DFT results

rev-vdW-DF2 predicts that Si₂Cl (R3̄m, rhombohedral) has a volume of 23.4 Å³ per atom.

In experiments on unstrained ZrPt3 (Pm-3m), the volume is 15.88 Å³/atom (diffraction). EAM (force field) predicts that L12 ZrPt₃ (Pm3̄m, cubic) (+1.5% biaxial strain in the (001) plane) has a volume of 17.5 Å³ per atom.

HSE06 predicts that Al₃BP₃N (Pmm2, orthorhombic) has a volume of 15.5 Å³ per atom.

PBEsol predicts that Cd₃Au₂Zn (P4/mmm, tetragonal) has a volume of 18.1 Å³ per atom.

PBEsol gives BaSr₂La (P4/mmm, tetragonal) a volume of 48.2 Å³ per atom.

PBEsol+D3(BJ) gives Sr₂ZnO₂I₂ (C2/m, monoclinic) a volume of 22.8 Å³ per atom.

LDA gives GeSi4 (I-4m2) (at 1.5 GPa) a volume of 19.7 Å³ per atom.

SCAN+rVV10 predicts that AlB₃Sb₄ (R3m, rhombohedral) has a volume of 20.6 Å³ per atom.

PBEsol predicts that Ba2TiOS3 (Immm) has a volume of 21.8 Å³ per atom.

MACE-MPA-0 (machine-learned potential) gives DyTi₂Co₂ (Fmmm, orthorhombic) a volume of 17.1 Å³ per atom.

LDA+U predicts that GdSnAl₃ (I4mm, tetragonal) has a volume of 21.1 Å³ per atom.

MACE-MPA-0 (machine-learned potential) gives YOs₂GeAs (I4mm, tetragonal) a volume of 17.9 Å³ per atom.

PBEsol predicts that K₂TlInCl₈ (I4̄, tetragonal) (at 1 GPa) has a volume of 28.1 Å³ per atom.

PBEsol predicts that Zn₅Se₂Te₃ (R3m, rhombohedral) has a volume of 25.7 Å³ per atom.

PET-OMat-S (machine-learned potential) predicts that In₂GaNSb₂ (P3m1, trigonal) (+1.5% biaxial strain in the (11-20) plane) has a volume of 27.3 Å³ per atom.

In the lab, Au2Ga (Cmc21) shows a volume of 16.81 Å³/atom (diffraction). MS-B86bl gives Au₂Ga (P6₃/mmc, hexagonal) a volume of 18.8 Å³ per atom.